19H-SiC, +0.75% biaxial strain in the (11-20) plane | Tersoff (force field) | atomic volume 10 Å^3/atom [measured: unstrained SiC (P3m1): volume 10.34 Å³/atom (diffraction)]
bcc Ba | LDA | atomic volume 51 Å^3/atom [measured: volume 62.50 Å³/atom (5 K, diffraction)]
tetragonal Ag6InSn (P4/mmm) | LDA | atomic volume 17 Å^3/atom
tetragonal ThZn4C4 (I4/m) | PBEsol | atomic volume 13 Å^3/atom